Calculated properties

LiAgIn2Te4 [I-4]
functional: DFT-PBEsol
bulk modulus B0: 33 GPa

tetragonal MnRbTe2 [I-4m2]
functional: DFT-PBE
lattice parameter a: 4.366 Å
length of lattice vector c: 14.80 Å
ρ: 4.655 g/cm^3
average distance from each atom to its closest neighbor: 2.929 Å
minimum first-shell distance around Te: 2.637 Å
distance from tellurium to the furthest atom in its first coordination sphere: 2.637 Å
experiment: a = 4.539, c = 15.055 Å (single crystal, single-crystal X-ray diffraction)